{"formula": "AsBa2BiLi2", "sg": "Ama2", "xc": "r2SCAN", "remark": "doubtful: the cell isn't fully relaxed", "V/N [Å³ per atom]": 30.4}
{"formula": "CoCuRuTi3", "sg": "I4/mmm", "case": "(001) in-plane biaxial strain of +1.5%", "xc": "PET-OMat-S (machine-learned potential)", "V/N [Å³ per atom]": 14.3}
{"formula": "Cu4NbTi4W3", "sg": "P-1", "xc": "HSE12s", "V/N [Å³ per atom]": 14.9}
{"formula": "IrNi8Ta2", "sg": "C2/m", "case": "(001) in-plane biaxial strain of +0.75%", "xc": "r2SCAN", "V/N [Å³ per atom]": 12.1}
{"formula": "MnB", "sg": "Cmcm", "xc": "PET-OMat-S (machine-learned potential)", "V/N [Å³ per atom]": 8.3, "experiment": "MnB (Pnma): volume = 8.58 Å³/atom (diffraction)"}
{"formula": "Br2NaO4P3", "sg": "Amm2", "xc": "r2SCAN", "V/N [Å³ per atom]": 14.8}
{"formula": "CrPt2", "sg": "Cm", "xc": "HSE06", "remark": "doubtful", "V/N [Å³ per atom]": 15.4}
{"formula": "PbTe6Zn5", "sg": "P3m1", "xc": "PBEsol", "V/N [Å³ per atom]": 30.1}
{"formula": "CuOY3", "sg": "P4/mbm", "xc": "r2SCAN", "V/N [Å³ per atom]": 20.4}
{"formula": "Sb3S4", "sg": "P63/m", "xc": "SG4", "V/N [Å³ per atom]": 23.6}
{"formula": "GaInS3", "sg": "P61", "case": "under uniaxial strain of -1.5% in the [0001] direction", "xc": "PBEsol", "V/N [Å³ per atom]": 23.2}
{"formula": "Ag7Cu2", "sg": "P-31m", "case": "at p = 3 GPa", "xc": "HSE06", "V/N [Å³ per atom]": 16.1}